1. zincblende indium phosphide (space group F-43m), uniaxial [110] strain of +1.5%: LDA theoretical Eg (direct) 0.518 eV; vs observed: unstrained InP (sphalerite, F-43m): band gap = 1.35 eV (at Γ)
2. Ti2Sn2S7Se (space group P3m1), uniaxial [1-100] strain of -1.2%: LDA theoretical Eg 0.00 eV
3. Sr2MgOsO6 (space group Fm-3m): PBE density of states within about 0.2 eV of the Fermi energy 0.356 states/eV per atom, near-EF spin polarization 74.13 %, max. atomic spin moment ms 0.831 μB
4. barium zinc fluoride (space group R-3m): PBEsol average volume per atom 14.9 Å^3/atom; vs observed: BaZnF4 (Cmc21): volume = 14.83 Å³/atom (150 K, diffraction)
5. ordered Sc0.5Al0.5N (space group P3m1): PBE average volume per atom 12.5 Å^3/atom
6. ordered CoGe0.25Si0.75 (space group P21): SevenNet-l3i5 (machine-learned potential) average volume per atom 11.3 Å^3/atom
7. PbMgSe2 (space group P3m1), keeping the PbCdSe2 lattice: PBE lowest zone-center optical phonon frequency (negative if imaginary) 31.42 cm-1
8. CdZnSSe (space group P3m1), (0001) in-plane biaxial strain of -2.25%: LDA average volume per atom 21.8 Å^3/atom